CoAuO2 [P63/mmc] (temperature: 300) was studied in Boltzmann equation in PET-OMat (on a structure that the potential relaxed and DFT didn't), where its cutoff MFP giving half of the total lattice thermal conductivity at 300 K by the BTE with a machine-learned force field equals 78.5 nm.

thallium tellurite [P3] was studied in a calculation of effective masses (r2SCAN on HSE06's structure, without spin-orbit coupling), where its effective hole mass mh* along the direction of smallest mass equals 0.61 m₀, its mh* along the heaviest direction equals 1.19 m₀, its separation ΔE between the top valence band and the next lower band at the hole band edge equals 1.06 eV, its smallest splitting between the lowest and next conduction bands near the conduction band minimum equals 1.17 eV and its minimum splitting between the top two valence bands near the VBM equals 0.95 eV.

Within r2SCAN meta-GGA, ZnBe(SeCN)4 [P21] (remark: without LO-TO splitting) is found to have a highest phonon wavenumber at q = 0 (without LO–TO splitting) of 2213 cm⁻¹.

Within r2SCAN meta-GGA, pyrochlore dysprosium titanate (remark: 4f moments left out) is found to have a magnetization M of 0.00 Bohr magnetons per atom.

Within HSE06 hybrid DFT, Zn3BeTe4 [I-42m] is found to have a formation energy per atom of -0.58 eV/atom.

Within a learned potential, on a structure that the potential relaxed and DFT didn't, Lu7Y2Pd4Cu3 [P4mm] is found to have a volume after relaxation with a machine-learning interatomic potential instead of DFT of 21.07 Å³ per atom, an E_f (MLIP energy and geometry, not DFT-relaxed) of -0.572 eV/atom and a MLP-predicted formation energy with respect to competing phases for a structure relaxed by the MLP only, without DFT of 17 meV per atom.

Within r2SCAN meta-GGA, LiZrSiAs [P4/nmm] is found to have a formation energy per atom of -0.89 eV/atom.

Within r2SCAN meta-GGA, Rb3Au3As2 [R-3m] is found to have a magnetization M of 0.00 Bohr magnetons per atom.

Within r2SCAN meta-GGA, SrMgSbH [P3m1] is found to have a r2SCAN high-frequency relative permittivity of 7.67.

Within r2SCAN meta-GGA, copper(II) telluride [F-43m] is found to have a magnetization M of 0.00 Bohr magnetons per atom.

PbMg(CO3)2 [R32] was studied in r2SCAN meta-GGA, where its formation energy per atom equals -1.83 eV/atom.

Within r2SCAN+rVV10, HfSI [P42/mmc] is found to have a magnetization M of 0.00 Bohr magnetons per atom.

Within r2SCAN+rVV10, lithium tetrahydridogallate [I-42m] is found to have a bulk elastic modulus of 20 GPa.

Within DFT (PBEsol), Sm3TaO7 [Ama2] is found to have an algebraically smallest principal piezoelectric strain constant under a polar-axis field of -8.4 pC/N, a maximum thickness-shear mode (TSM) coupling k² of 19.1 %, a maximum e31,f of 2.34 C/m2 and a (e31,f²/ε)_max of 16.3 GPa.

Within phonons alone in r2SCAN, at 300 K, HfCuAl2 [P4/mmm] is found to have an electron mean free path λ at 300 K (r2SCAN) of 13.3 nm.

Within r2SCAN meta-GGA, Sc2InZrN2 [P63/mmc] is found to have a cell volume per atom of 15.3 Å³ per atom.

Within rev-vdW-DF2, HgO [Cmcm] is found to have a density of 10.08 g cm⁻³ and an energy relative to the most stable decomposition products of 43 meV per atom. Measurements on HgO (montroydite, Pnma) find a density of 11.23 g/cm³ (specific gravity).

Within time-dependent LDA, Tc2Rh [Cmcm] is found to have a position of the main maximum of −Im(1/ε) in TD-DFT of 29.1 eV.

Within rev-vdW-DF2, NaMgSb [P4/nmm] is found to have a cell volume per atom of 27.3 Å³ per atom. Measurements on NaMgSb (P4/nmm) find a volume of 27.57 Å³/atom (diffraction).

1T-ZrTe2 [P-3m1] was studied in HSE06 with spin-orbit coupling, where its Eg (HSE06+SOC) equals 0.00 eV and its E_inv (HSE06, negative for inverted bands) equals 0.30 eV.

Mo2CF2 [P-3m1] was studied in vdW-DF-cx, where its density equals 6.55 g cm⁻³ and its energy relative to the most stable decomposition products equals 223 meV per atom.

Within r2SCAN meta-GGA, CaIrSn [P-62m] (element: Ir) is found to have an average screening contribution to the Ir 4f7/2 shift of 0.26 eV.

Within Boltzmann equation in PBEsol, monoclinic ZrO2 [P21/c] (temperature: 300) is found to have a mean κL at 300 K (BTE, PBEsol) of 10.11 W/m·K. When it is measured, the thermal conductivity is 7.1 W/(m K) (monoclinic, ceramic, 298 K).

CsAu3 [I41/amd] was studied in r2SCAN meta-GGA, where its formation energy per atom equals -0.26 eV/atom.

Within r2SCAN meta-GGA, BaTeS2 [P-421m] is found to have a density of 4.94 g cm⁻³, an energy relative to the most stable decomposition products of 10 meV per atom and an atomization energy per atom of 3.82 eV/atom.

Li2NiTiO4 [P2/c] was studied in r2SCAN+U, where its magnetization M equals 0.00 Bohr magnetons per atom.

LaAcO3 [P3m1] was studied in r2SCAN meta-GGA, where its formation energy per atom equals -3.63 eV/atom.

Within rev-vdW-DF2, Hf2SeBr5 [Amm2] is found to have a magnetization M of 0.00 Bohr magnetons per atom.

Ti2PN [P63/mmc] was studied in r2SCAN meta-GGA, where its formation energy per atom equals -1.57 eV/atom.

Within HSE06 hybrid DFT, α-tellurium dioxide [P41212] is found to have a calculated direct band gap of 4.20 eV, a calculated Eg (with SOC) of 4.06 eV, a density of 5.75 g cm⁻³ and an energy relative to the most stable decomposition products of 12 meV per atom. As measured, it has a smallest direct gap of 3.79 eV (alpha-TeO2 (paratellurite), powder, diffuse reflectance spectroscopy), an optical gap of 3.75 eV (α) and a density of 5.99 g/cm³ (tetragonal, 298 K, X-ray density).

Within r2SCAN meta-GGA, Ba2Ge [Pnma] is found to have a calculated bandgap energy of 0.19 eV.

MoAsP [Cmc21] was studied in DFT (PBEsol), where its αK_T (PBEsol, 300 K) equals 3.25 MPa/K.